tetragonal Zn5Ir2Ni (space group I4/mmm)
functional: r2SCAN
avg. Bader charge (Ni): -0.10 e
avg. Bader charge (Ir): -0.92 e
avg. Bader charge (Zn): 0.39 e

ZnPt12O16 (space group Fm-3)
functional: HSE06
calculated E_g: 0.0 eV

trigonal Ga2Ta4CN (space group P-3m1)
functional: r2SCAN
modulus of rigidity (G): 116 GPa
modulus of elasticity: 296 GPa
Poisson coefficient: 0.28
mass per unit volume: 13.3 g/cc
incompressibility K: 223 GPa
universal elastic anisotropy index: 0.23

RaPa2S6 (space group P-31m)
functional: r2SCAN+rVV10
size of the S NMR quadrupolar coupling C_Q: 1.84 MHz
highest-frequency S NQR line: 0.929 MHz

orthorhombic SnZrSe3S (space group Pmn2_1)
functional: r2SCAN+rVV10
real part of the dielectric function at 633 nm: 7.8
imaginary permittivity ε″ at 633 nm: 7.2

orthorhombic MnBa2S3F2 (space group Pnma)
functional: r2SCAN
hole effective mass along the a axis: 3.5 m₀
m_h* along c: 4.0 m₀

tetragonal lanthanum orthoniobate (space group I4_1/amd)
functional: r2SCAN
modulus of rigidity (G): 35.3 GPa
modulus of elasticity: 96.0 GPa
Poisson coefficient: 0.36
mass per unit volume: 4.96 g/cc
incompressibility K: 114 GPa
universal elastic anisotropy index: 3.6
experimental value: LaNbO4 (C2/c): bulk modulus 111 GPa (high-pressure study to 3.3 GPa); LaNbO4 (monoclinic, C2/c): density 5.906 g/cm³ (powder, X-ray density, XRD unit cell)

trigonal BiTlRa (space group P3m1)
functional: r2SCAN+rVV10 shifted to the HSE06 gap
ordinary index n_o at 589 nm (E ⊥ c): 4.43
refractive index along the c axis at 589 nm: 4.12

tetragonal RuU2C2 (space group I4/mmm)
functional: r2SCAN
interband part of Im ε(ω) at a photon energy of 0.5 eV: 82
interband part of Im ε(ω) at a photon energy of 0.75 eV: 43
interband part of Im ε(ω) at a photon energy of 1 eV: 31
interband part of Im ε(ω) at a photon energy of 1.25 eV: 33
interband part of Im ε(ω) at a photon energy of 1.5 eV: 32
interband part of Im ε(ω) at a photon energy of 2 eV: 21

orthorhombic Co5Y2Ge4 (space group Fmmm)
functional: r2SCAN
worst-axis resistivity scaling figure of merit ρ_0 × λ: 34.6 ×10⁻¹⁶ Ω m²

orthorhombic PdWB (space group Cmcm)
functional: r2SCAN
calculated E_g: 0.0 eV

rhombohedral Al2AgMgY4 (space group R-3m)
functional: r2SCAN
real part of the dielectric function at 633 nm: -0.69
imaginary permittivity ε″ at 633 nm: 21